HSE gives orthorhombic In<sub>4</sub>NSbAs<sub>2</sub> [Pmm2] an energy of formation of -0.07 eV per atom.
MACE-MPA-0+D3(BJ) (machine-learned potential) gives triclinic Cs<sub>2</sub>Zn<sub>3</sub>Zr<sub>2</sub>S<sub>8</sub> [P-1] (remark: without LO-TO splitting) a top optical phonon of 367 cm⁻¹.
r²SCAN predicts that monoclinic BeCd<sub>3</sub>SeTe<sub>3</sub> [Cm] (remark: without LO-TO splitting) has a top optical phonon of 418 cm⁻¹.
MVS predicts that tetragonal ordered Sn<sub>0.5</sub>Ge<sub>0.5</sub>S<sub>2</sub> [I-4] (biaxial ε<sub>∥</sub> = +3%, (100) plane) has a computed band gap of 3.19 eV.
PET-OMat-S (machine-learned potential) predicts that La2PtZnN [P4/mmm] has a shear modulus (Hill average) of 39.60 GPa, a Young's modulus (Hill average) of 103.4 GPa, an elastic constant C11 of 142.9 GPa, an elastic constant C12 of 61.92 GPa, an elastic constant C13 of 62.06 GPa and an elastic constant C33 of 140.1 GPa.
HSEsol predicts that hexagonal CaTe [P6<sub>3</sub>/mmc] has a computed band gap of 2.74 eV. Measurements on CaTe (Fm-3m) find an optical gap of 4.1 eV.
GGA-PBEsol predicts that tetragonal Zr<sub>2</sub>AuCu [P4/mmm] has a resistivity times mean free path, ρλ (in the basal plane) of 11.69 10⁻¹⁶ Ω m², a resistivity times mean free path, ρλ (along c) of 8.363 10⁻¹⁶ Ω m² and a Poisson's ratio (Hill average) of 0.434.
GGA-PBEsol predicts that tetragonal AuLiCuPSe<sub>4</sub> [I-4] (under uniaxial strain of +1% in the [001] direction) has an energy relative to the unstrained cell of 0.184 meV/atom and a uniaxial stress, positive in tension of 0.276 GPa.
GGA-PBEsol predicts that delafossite PdCoO<sub>2</sub> [R-3m] (under uniaxial strain of -0.75% in the [1-100] direction) has a volume of 10.0 Å³ per atom.
GGA-PBEsol gives orthorhombic Zr<sub>4</sub>CN [Cmmm] an energy of formation of -1.02 eV per atom.
HSE predicts that Hf3SiC [Pm-3m] has a volume of 17.1 Å³ per atom.
GGA-PBEsol gives monoclinic ordered CaZn<sub>2</sub>STe<sub>0.5</sub>Se<sub>1.5</sub> [C2] a mean electron mass of 0.16 electron masses.
AM05 predicts that rhombohedral ordered PbSi<sub>1.5</sub>Ge<sub>2.5</sub> [R3m] (at the lattice parameters of Sn<sub>2</sub>Si<sub>3</sub>Ge<sub>5</sub>) has a computed band gap of 0.00 eV.
r²SCAN predicts that cubic SnF<sub>3</sub> [Fm-3m] has a lowest optical phonon at the zone centre (negative if imaginary) of -27.98 cm⁻¹, a mean electronic relative permittivity of 2.417, a long-wavelength refractive index (mean over directions) of 1.555 and a birefringence (extraordinary less ordinary index) of 0.000.
MACE-MPA-0 (machine-learned potential) predicts that rhombohedral Sr<sub>2</sub>AuP [R-3m] has a bulk modulus of 36 GPa.
PBEsol+D3(BJ) gives paraelectric BaAl<sub>2</sub>O<sub>4</sub> (under uniaxial strain of +1.5% in the [0001] direction) a computed smallest direct gap of 4.115 eV. As measured, BaAl2O4 (P63) has an optical gap of 6.5 eV (roughly, at 10 K, by ultraviolet excitation spectroscopy, on a powder).